DFT results

formula & space group & system & theory & remark & highest zone-center phonon [cm-1] & measured \\
\hline
Au$_2$C$_3$I & R$\bar{3}$m, no. 166 & - & SevenNet-l3i5 (machine-learned potential) & without LO-TO splitting & 815 & - \\
YScAl2As4 & R-3m & - & PET-OMAD-S (machine-learned potential) & without LO-TO splitting & 291 & - \\
CrMoN$_2$ & P3m1, no. 156 & - & MACE-MPA-0 (machine-learned potential) & without LO-TO splitting & 588 & - \\
ZrGeSi$_2$O$_8$ & P3m1, no. 156 & - & MACE-MPA-0 (machine-learned potential) & without LO-TO splitting & 1128 & - \\
CoNiIn2 & P4/mmm & -2.4% biaxial strain in the (001) plane, other dimensions held & MACE-MPA-0 (machine-learned potential) & without LO-TO splitting & 196 & - \\
ordered In$_{0.5}$Ga$_{0.5}$P$_{0.5}$As$_{0.5}$ & R3m, no. 160 & +1% biaxial strain in the (0001) plane, other dimensions held & PET-OMat-S (machine-learned potential) & without LO-TO splitting & 298 & - \\
Sr$_2$HfPbO$_6$ & Fm$\bar{3}$m, no. 225 & - & GGA-PBEsol & without LO-TO splitting & 812 & - \\
ordered Sr$_{0.5}$Ca$_{0.5}$NbO$_3$ & P4/mmm, no. 123 & - & MACE-MPA-0 (machine-learned potential) & without LO-TO splitting & 653 & - \\
ordered Ge$_{0.25}$Si$_{0.75}$O$_2$ & Immm, no. 71 & - & rigid-ion Morse (force field) & without LO-TO splitting & 1035 & - \\
BeZnS$_2$ & P3m1, no. 156 & - & MACE-MPA-0 (machine-learned potential) & without LO-TO splitting & 517 & - \\
wurtzite zinc(II) selenide & - & +3% biaxial strain in the (0001) plane & PET-MAD-S 1.6 (machine-learned potential) & without LO-TO splitting & 207 & unstrained ZnSe (zinc blende, F-43m): highest zone-centre phonon 205 cm⁻¹ (powder, 300 K, Raman scattering) \\
tungsten dinitride & P6$_3$/mmc, no. 194 & - & GGA-PBE & without LO-TO splitting & 1095 & - \\
Cd4Mg4Te7Se & P3m1 & - & PET-OMat-S (machine-learned potential) & without LO-TO splitting & 258 & - \\
ordered Mg$_{0.5}$Zn$_{0.5}$Se & P3m1, no. 156 & +2.4% biaxial strain in the (0001) plane & GGA-PBE & without LO-TO splitting & 270 & - \\
Ru6GeAs & R-3m & - & PET-OMat-S (machine-learned potential) & without LO-TO splitting & 293 & - \\
ordered Mg$_{0.75}$Zn$_{0.25}$O & Pmm2, no. 25 & - & GGA-PBEsol & without LO-TO splitting & 549 & - \\